DFT results

compound & symmetry & case & method & result & experiment \\
\hline
ordered Mg$_{0.2}$Hg$_{0.8}$S$_{0.2}$Te$_{0.8}$ & #119 & - & HSE & a-axis length 4.559 angstrom; unit-cell parameter c 31.77 angstrom; ρ$_{calc}$ 6.886 g/cm³; average nearest-neighbor distance 2.756 angstrom; minimum atomic pair distance r$_{min}$ 2.639 angstrom & - \\
TiAu$_2$Cu & #123 & mercury-on-gold substitution, site fraction 1/16 & r²SCAN & a-axis length 3.017 angstrom; unit-cell parameter c 6.936 angstrom; mean dopant–neighbour distance over the 13 closest atoms 2.890 angstrom; ΔV$_{atom}$/V$_{atom}$ 0.594 % & - \\
Sb$_8$Se$_3$ & #12 & - & r2SCAN+D3(BJ) & a-axis length 7.272 angstrom; lattice parameter b 4.199 angstrom; unit-cell parameter c 21.17 angstrom & - \\
Ti$_4$Ir$_3$ & #148 & - & r²SCAN & a-axis length 11.60 angstrom; unit-cell parameter c 5.365 angstrom; ρ$_{calc}$ 12.24 g/cm³; average nearest-neighbor distance 2.673 angstrom; mean interatomic distance between iridium and its 8 nearest neighbouring atoms 2.686 angstrom & - \\
SrLaPd$_2$As$_2$ & #164 & - & r²SCAN & a-axis length 4.347 angstrom; unit-cell parameter c 8.468 angstrom & - \\
NiNb$_2$S$_6$ & #12 & - & r2SCAN+rVV10 & a-axis length 11.91 angstrom; lattice parameter b 3.281 angstrom; unit-cell parameter c 9.877 angstrom; ρ$_{calc}$ 4.248 g/cm³; average nearest-neighbor distance 2.318 angstrom; ∠(a, c) of the conventional cell 117.8 ° & - \\
BaLa$_2$Te$_4$ & #63 & - & HSE & a-axis length 4.649 angstrom; lattice parameter b 15.21 angstrom; unit-cell parameter c 15.74 angstrom & - \\
CsRbSn2O3 & R-3m & N substituting for O, 1 in 12 & r²SCAN & a-axis length 6.169 angstrom; unit-cell parameter c 16.17 angstrom; mean dopant–neighbour distance over the 2 closest atoms 2.030 angstrom; ΔV$_{atom}$/V$_{atom}$ 1.333 % & - \\
HfRh$_2$Ga & #139 & - & r²SCAN & a-axis length 4.212 angstrom; unit-cell parameter c 6.893 angstrom & - \\
Al$_7$As$_2$Sb$_5$ & #1 & - & r²SCAN & a-axis length 4.268 angstrom; lattice parameter b 4.269 angstrom; unit-cell parameter c 24.55 angstrom & - \\
Ga$_3$Al$_4$P$_6$As & #160 & germanium-on-gallium substitution (next to 4 P), site fraction 1/9 & r²SCAN & a-axis length 3.896 angstrom; unit-cell parameter c 66.47 angstrom; mean dopant–neighbour distance over the 4 closest atoms 2.405 angstrom; ΔV$_{atom}$/V$_{atom}$ 0.200 % & - \\
Nb2SC MAX phase & P63/mmc & - & r²SCAN & a-axis length 3.323 angstrom; unit-cell parameter c 11.54 angstrom; ρ$_{calc}$ 6.918 g/cm³; average nearest-neighbor distance 2.311 angstrom; minimum atomic pair distance r$_{min}$ 2.205 angstrom & a = 3.299 Å (293 K, powder XRD) \\
CuAlSnSe$_4$ & #82 & germanium-on-tin substitution, site fraction 1/5 & r²SCAN & a-axis length 5.605 angstrom; unit-cell parameter c 11.07 angstrom; mean dopant–neighbour distance over the 4 closest atoms 2.401 angstrom; ΔV$_{atom}$/V$_{atom}$ -1.162 % & - \\
Nb$_{14}$WPt & #65 & - & r²SCAN & a-axis length 6.540 angstrom; lattice parameter b 9.395 angstrom; unit-cell parameter c 9.164 angstrom & - \\
Pt3AgCu8 & Pmmm & Cd substituting for Cu (site 4 of 5), 1 in 32 & r²SCAN & a-axis length 3.658 angstrom; lattice parameter b 3.778 angstrom; unit-cell parameter c 11.39 angstrom; mean dopant–neighbour distance over the 12 closest atoms 2.693 angstrom; ΔV$_{atom}$/V$_{atom}$ 1.244 % & - \\
Al$_3$N$_2$As & #119 & selenium-on-arsenic substitution, -0.75% biaxial strain in the (001) plane (indexed on the ordered cell), 11.1% Se doping & GGA-PBEsol & a-axis length 3.395 angstrom; unit-cell parameter c 14.24 angstrom; mean dopant–neighbour distance over the 4 closest atoms 2.401 angstrom; ΔV$_{atom}$/V$_{atom}$ 0.043 % & - \\